| compound | space group | system | experiment | functional | remark | result |
|---|---|---|---|---|---|---|
| MgAg2SiSe4 | I-4 | - | - | MACE-MPA-0 (machine-learned potential) | - | formation energy -0.53 eV/atom |
| monoclinic GaAlO3 | C2/m | +1.6% uniaxial strain along [100] | GaAlO3 (alloy, R-3c): band gap = 6.45 eV (film, XPS energy-loss onset) | HSEsol | - | calculated lowest direct bandgap 5.286 eV |
| titanium orthosilicate | Cmmm | - | - | PBE | - | calculated electronic band gap 1.12 eV |
| V6Mn2Co4C | Fd-3m | - | - | PBE | - | maximum site-projected spin moment 0.980 μ_B |
| ordered Al0.5In0.5Cu | P2/m | - | - | SevenNet-l3i5 (machine-learned potential) | doubtful: it relaxed to a cell whose proportions differ from the given one's by over 8% | bulk modulus K 91 GPa |
| TaNb2N3 | P-3m1 | - | - | PBE | - | D(E) averaged from about 0.2 eV below to about 0.2 eV above EF 0.456 states/eV per atom |
| ordered MoS1.5Se0.5 | C2/m | - | - | PBE+D3(BJ) | - | direction-averaged hole mass mh (harmonic mean) 0.781 m₀ |
| ordered W0.5Mo0.5S2 | - | sheet, +0.75% biaxial strain in its plane | - | PBEsol | doubtful | direction-averaged hole mass mh (harmonic mean) 0.476 m₀ |
| CrFeO3 | R3c | +1% biaxial strain in the (0001) plane | - | rigid-ion Morse (force field) | - | volume per atom 9.8 A^3/atom |
| CoNi2Cu2 | R-3m | - | - | PBEsol | - | unit cell dimension a 2.471 angstrom; unit-cell edge length c 30.43 angstrom; density 9.394 g/cm³; mean NN distance 2.448 angstrom |
| α-titanium | P63/mmc | - | plasma energy = 2.52 eV (Drude fit by eye to infrared optical constants) | LDA (VWN) | - | D(E) averaged from about 0.2 eV below to about 0.2 eV above EF 1.101 states/eV per atom; average vF 2.677 10⁵ m/s; orientationally averaged unscreened plasma frequency 3.959 eV; Drude ħω_p (ab-plane component) 3.931 eV; intraband plasma frequency ωp (E ∥ c) 4.016 eV; ρ0λ averaged over transport directions 11.25 10⁻¹⁶ Ω m² |
| Zr3Ta3Ga4 | Amm2 | - | - | PET-OMat-S (machine-learned potential) | - | lowest optical phonon frequency at Γ (imaginary shown as negative) 88.50 cm-1 |
| SrAl2ZrO6 | R32 | at 8 GPa | - | PBEsol | - | unit cell dimension a 5.210 angstrom; unit-cell edge length c 12.55 angstrom; density 5.550 g/cm³; mean NN distance 1.936 angstrom; shortest bond length from Al to its first coordination sphere 1.838 angstrom; d_max from Al to its first coordination shell 1.928 angstrom |
| NaIn5S8 | F-43m | - | - | PBEsol | - | formation energy -0.65 eV/atom |
| In3NAsSb | P3m1 | at 0.5 GPa | - | PBEsol | - | (V − V0)/V0 -0.862 % |
| SnMgTe2 | R-3m | - | - | PET-OMat-S (machine-learned potential) | - | formation energy -0.54 eV/atom |